First-principles data

Crystal & Space group & System & Theory & Remark & Result & experiment \\
\hline
ordered MgSn$_{0.5}$Si$_{0.5}$O$_{3}$ & R3 & B$_{\mathrm{Si}}$ center, sublattice concentration 1/4 & PBEsol & - & cell spin magnetic moment 0.999 μ_B; maximum site-projected spin moment 0.202 μ_B & - \\
orthorhombic germanium(II) sulfide & Pnma & two-dimensional (2D) nanosheet, thickness 1 layer & LDA & - & E$_{vac}$ − E$_{CBM}$ 3.52 eV & GeS (Pnma): electron affinity = 4.11 eV (photoemission ionisation energy minus band gap) \\
thortveitite-type manganese(II) pyrovanadate & - & neutral Va$_{\mathrm{O}}$ center (3-fold site), 33 atoms per supercell & PBE & - & cell spin magnetic moment 32 μ_B; maximum site-projected spin moment 3.794 μ_B & - \\
HfZrCN & P4/mmm & - & PBE & - & a 3.270 angstrom; lattice parameter c 4.620 angstrom & - \\
Pb4SSe3 & P4/mmm & (110) surface, 6.0 Å film & HSE06 & - & E$_{vac}$ − E$_{CBM}$ 2.78 eV & - \\
CrB-type BaPb & Cmcm & (001) surface, 7.2 Å film & AM05 & - & DOS within ~0.2 eV of E$_{F}$ 0.920 states/eV per atom & - \\
Ni$_{4}$MgCaO$_{8}$ & I-4 & - & mBJ & - & net spin moment 0.29 μB per atom & - \\
Ni$_{7}$RuSi$_{4}$ & C2/m & - & PET-OMat-S (machine-learned potential) & without LO-TO splitting & maximum zone-center phonon frequency (no LO-TO splitting) 418 cm-1 & - \\
IrCoAl2 & P4/mmm & - & PBEsol & - & DOS within ~0.2 eV of E$_{F}$ 0.314 states/eV per atom; average v$_{F}$ 3.927 10⁵ m/s; spin polarisation in the vicinity of the Fermi level 14.65 %; maximum site-projected spin moment 0.245 μ_B & - \\
C15 Al$_{2}$Sr & - & neutral v$_{\mathrm{Al}}$ center, 48 atoms per supercell & PBEsol & doubtful: the average over energy may be far from the value at the Fermi level itself, and can even change the other way & DOS within ~0.4 eV of E$_{F}$ 0.544 states/eV per atom & - \\
YSc2N3 & C2/m & Zr substituting for Y, 1 in 5 & MACE-MPA-0 (machine-learned potential) & - & energy of substitution -0.86 eV & - \\
Mo$_{3}$SSe$_{5}$ & Cm & two-dimensional (2D) nanosheet, 3 monolayers & HSE06@PBE & - & calculated E$_{g}$ (direct) 1.626 eV & - \\
Si$_{4}$GeC$_{3}$ & P-43m & - & PET-OMat-S (machine-learned potential) & - & transverse sound velocity v$_{t}$ of the polycrystalline aggregate 5.641 km s⁻¹; Debye temperature (elastic) 791.9 K & - \\
B2 cobalt monoaluminide(110) surface & Pm-3m & 12.0 Å thick film & PBEsol & - & DOS within ~0.2 eV of E$_{F}$ 0.518 states/eV per atom & - \\
Cu$_{2}$La & P6/mmm & - & RPBE & - & DOS within ~0.4 eV of E$_{F}$ 0.661 states/eV per atom & - \\
HfTiCl8 & P2 & - & PBE+D3(BJ) & - & Voigt–Reuss–Hill shear modulus 6.47 GPa; E$_{Hill}$ 16.38 GPa; highest phonon frequency at q = 0 for the cell used in the calculation 440.3 cm-1; ΔH$_{mix}$ relative to HfCl$_{4}$ (P2/c) and TiCl$_{4}$ (P2/c) 1.118 meV atom⁻¹ & - \\
ordered Hf$_{0.5}$Zr$_{0.5}$Se$_{1.5}$Te$_{0.5}$ & Pm & In$_{\mathrm{Zr}}$ center, sublattice concentration 1/4 & PBE & doubtful & DOS within ~0.4 eV of E$_{F}$ 0.186 states/eV per atom & - \\
Bi2SSeTe & R3m & sheet, 2 layers & PBE+D3(BJ) & doubtful & E$_{vac}$ − E$_{CBM}$ 4.64 eV & - \\
silicon(IV) sulfide (SiS$_{2}$) & - & Cl$_{\mathrm{S}}$ center in a sheet, sublattice concentration 1/24 & PBE+D4 & - & work function 3.78 eV & - \\
TiSi2 & C2/c & - & PBEsol & - & a 3.514 angstrom; unit cell dimension b 13.34 angstrom; lattice parameter c 3.558 angstrom & - \\
Fe$_{6}$LiGe$_{4}$ & R-3m & - & PET-OMat-S (machine-learned potential) & not the ground state & mean atomic volume 12.9 Å3/atom & volume = 13.13 Å³/atom (diffraction) \\
aluminium (Al) & Fm-3m & (110) surface, 8.5 Å thick film & vdW-DF-cx & - & DOS within ~0.2 eV of E$_{F}$ 0.551 states/eV per atom & - \\
zinc-blende ZrC & F-43m & neutral Zr vacancy, 32-atom cell & PBEsol & doubtful: the moment doesn't fit the electron count, so bands are partly filled on this k-mesh & cell spin magnetic moment 2.121 μ_B; maximum site-projected spin moment 0.334 μ_B & - \\
ordered Hf$_{0.25}$Zr$_{0.5}$Ti$_{0.25}$O$_{2}$ & Pm & neutral H$_{\mathrm{i}}$ center, 24 atoms per supercell & HSE06 & - & calculated widest DOS gap near the Fermi level E$_{F}$ 3.367 eV; calculated highest occupied to lowest unoccupied eigenvalue gap 1.065 eV; cell spin magnetic moment 1 μ_B; maximum site-projected spin moment 0.839 μ_B & - \\